Calculated properties

Compound	Space group	System	Method	Remark	Result	experimental value
C18H8N4Te2	C2/m	+2% biaxial strain in the (001) plane, other dimensions held	r2SCAN	-	N(E) within ~0.4 eV of E_F 0.128 states/eV per atom	-
B2 MnPd	Pm-3m	-	r2SCAN	not the ground state	average volume per atom 15 Å³ per atom	volume = 15.63 Å³/atom (diffraction)
LiNaPb2Cl6	R3	R3 order with 25% unlike pairs	HSE06	-	calculated band gap 4.6 eV	-
Cu1 Nb1	P4/mmm	-	r²SCAN-L	-	calculated band gap 0.0 eV	-
silver tricyanomethanide	Ima2	+0.8% biaxial strain in the (010) plane	LC-ωPBE	-	calculated direct gap E_g,dir 10.13 eV	-
Ca3 O6 S1	R-3	-	WC	-	elastic stiffness coefficient c33 249.9 GPa; elastic stiffness coefficient c44 43.40 GPa; Hill-averaged Poisson ratio 0.341; isotropic aggregate V_P 7.497 km/s; transverse wave speed c_T in a polycrystalline solid 3.679 km/s; Θ_D (elastic) 550.0 K	-
Ag1 Sc1 Zn6	P4/mmm	-	HSE06	-	calculated band gap 0.0 eV	-
Au1 C2 Ge1 Mo4	P-6m2	-	MACE-MPA-0 (machine-learned potential)	-	ΔH_f -0.1 eV atom⁻¹	-
Ba2 Fe3 O8 Y1	P4/mmm	-	PBEsol	-	average volume per atom 12 Å³ per atom	-
C3H20N4Se10	Fmm2	on the lattice of C3H20N4S10	HSE06+D3	-	average electron effective mass 0.84 m_0	-
Au2 Co1 Nb1	P4/mmm	-	SevenNet-0 (machine-learned potential)	doubtful: it relaxed to a cell whose proportions differ from the given one's by over 8%	arithmetic mean of the Voigt and Reuss shear moduli 39.42 GPa; Hill-averaged Young's modulus 111.2 GPa; elastic stiffness coefficient c11 269.4 GPa; elastic stiffness coefficient c12 202.5 GPa; elastic stiffness coefficient c13 179.7 GPa; elastic stiffness coefficient c33 229.2 GPa	-
Ag1 C1 Sc2 Sn1	P4/mmm	on the lattice of MgSc2CSn	PBEsol	-	elastic stiffness coefficient c33 184.2 GPa; elastic stiffness coefficient c44 49.07 GPa; Hill-averaged Poisson ratio 0.259; isotropic aggregate V_P 5.364 km/s; transverse wave speed c_T in a polycrystalline solid 3.058 km/s; Θ_D (elastic) 388.2 K	-
Cu1 Pt12 Re3	P4/mmm	-	PBEsol	-	N(E) within ~0.4 eV of E_F 1.139 states/eV per atom	-
Fe5Pb	P-3m1	on the lattice of Fe5Ge	r2SCAN	-	nearest-neighbor distance averaged over all atoms 2.370 angstrom; average Pb-site bond length (8 nearest neighbors) 2.555 angstrom	-
Ba1 K1 P1	F-43m	+2.4% biaxial strain in the (110) plane, other dimensions held	PBEsol	doubtful	harmonic mean of the directional hole effective masses 1.322 m_0	-
Ge1 Ni3 Si2	Pmm2	-	PET-OMat-S (machine-learned potential)	doubtful	bulk elastic modulus 159 GPa	-